1. tetragonal Cu4NiPt5(110) surface (P4/mmm), 7.7 Å slab: DFT (PBEsol) magnetic moment per atom 0.1 μB per atom
2. fcc cobalt metal: AM05 mean density of states in a window of roughly ±0.4 eV centred on E_F 1.149 states/eV per atom, near-E_F spin polarization -62.00 %, largest single-site spin moment (m_max) 1.610 μ_B; vs lab value: Co (cubic close-packed (fcc), nanocrystalline, Fm-3m): ordered moment = 1.8 μB (film, 21.6 nm, for Co, 300 K, SQUID magnetometry)
3. Ga6Al15Si2P19 (P1), far pair: DFT (PBEsol) (remark: doubtful: the reference from which the result counts may be unsound) pair association energy (negative favors association) -0.235 eV
4. hexagonal Nb4TaHfN6 (P-6m2), Bi substituting for Nb (BiNb) (site 1 of 2), 6.25% Bi-doped: r2SCAN meta-GGA lattice parameter a 3.011 Å, unit-cell parameter c 16.81 Å, doped-site bond distance d_avg, averaged over the 6 nearest neighbours 2.398 Å, volume change per atom 1.959 %
5. tetragonal Lu2KCsP2O (I4mm): r2SCAN meta-GGA volume per atom 26 A^3/atom
6. monoclinic Al2S3 (dialuminum trisulfide) (Cm): r2SCAN meta-GGA CBM effective mass 0.41 m₀
7. tetragonal AlCs2HF4 (P4/mmm): HSE06 hybrid DFT second-order elastic constant C44 15.95 GPa, ΔH_mix relative to Cs2AlF5 (P4/mmm) and Cs2AlH5 (P4/mmm) 25.00 meV per atom, ν_H 0.254, polycrystalline P-wave velocity 3.429 km/s, transverse sound velocity v_t of the polycrystalline aggregate 1.968 km/s, θ_D from the mean sound velocity 235.8 K
8. PtV2Te6 (C2/m), sheet, 2 layers: HLE17 E_vac − E_F 6.3 eV
9. tetragonal CuRuNb(110) surface (I4mm), 9.1 Å slab: HSE06 hybrid DFT computed E_g 0.0 eV
10. trigonal ordered Hf0.75Zr0.25S1.25Te0.75 (P3m1), Br substituting for Te (BrTe) (site 3 of 3), 1 of 12 replaced: OFR2 mean density of states in a window of roughly ±0.4 eV centred on E_F 0.287 states/eV per atom
11. Ba2As (I4/mmm), (100) surface, 4.9 Å film: r2SCAN meta-GGA mean density of states in a window of roughly ±0.2 eV centred on E_F 1.239 states/eV per atom
12. monoclinic AuI (aurous iodide) (C2/m), isolated sheet, number of layers: 4: DFT-LDA ionization potential 4.8 eV
13. rhombohedral Sn2HfS3Se3 (R3), isolated sheet, number of layers: 2: DFT-LDA (remark: doubtful) ionization potential 6.1 eV
14. Au3Cu (Pm-3m), Zn substituting for Au, 1 in 24: r2SCAN meta-GGA substitution energy E_sub -0.4 eV
15. hexagonal AlGa2Y6 (P-62m), neutral Al antisite on the Y site (AlY) (11-fold site), 27 atoms per supercell: r²SCAN+SOC mean density of states in a window of roughly ±0.4 eV centred on E_F 0.975 states/eV per atom
16. tetragonal AlBeNa4Si4O12Cl (I-4), Mg substituting for Na (MgNa), 1 of 8 replaced: HSE06 hybrid DFT computed widest band gap in the vicinity of the Fermi level 6.041 eV, computed ε(lowest unoccupied) − ε(highest occupied) 0.000 eV
17. monoclinic Cd15Mg6Sb2Te19 (Cm), near configuration: HSE06 hybrid DFT (remark: doubtful) computed widest band gap in the vicinity of the Fermi level 1.284 eV
18. tetragonal ZrCs2Br5I (I4mm), Rb substituting for Cs (RbCs), 1 of 8 replaced: DD-RSH-CAM computed widest band gap in the vicinity of the Fermi level 4.688 eV, computed ε(lowest unoccupied) − ε(highest occupied) 4.688 eV
19. GdZnAsO (P4/nmm), neutral Zn-on-As antisite, 32-atom cell, from the pure elements: SevenNet-0 (machine-learned potential) ΔE_f 1.4 eV
20. cubic ordered Ca3Si0.5Ge0.5O (Fm-3m): BEEF-vdW Hill shear modulus 48.90 GPa, aggregate Young's modulus Y (VRH) 113.6 GPa, maximum zone-centre phonon frequency ω_max of the modelled cell 374.7 cm-1, ν_H 0.162, polycrystalline P-wave velocity 6.470 km/s, transverse sound velocity v_t of the polycrystalline aggregate 4.110 km/s
21. Ir2Co5 (R-3m): MACE-MPA-0 (machine-learned potential) (remark: without LO-TO splitting) highest-frequency Γ mode without LO–TO splitting 231 cm-1
22. rhombohedral CuAgF6(10-10) surface (R-3), 4.5 Å slab: r2SCAN meta-GGA (remark: doubtful) surface energy per unit area 0.6 J/m^2
23. CdZnS2 (Pmm2), neutral Zn-on-Cd antisite (site 2 of 2), 24-atom cell: WC computed widest band gap in the vicinity of the Fermi level 1.212 eV, computed ε(lowest unoccupied) − ε(highest occupied) 1.212 eV
24. tetragonal WCr3Ta4N4 (I4mm): r2SCAN meta-GGA volumetric mass density 13.61 g/cm3, ⟨d_NN⟩ 2.123 Å, lattice parameter a 4.269 Å, unit-cell parameter c 14.99 Å, average nearest-neighbor distance for chromium atoms 2.080 Å, average nearest-neighbor distance for tungsten atoms 2.183 Å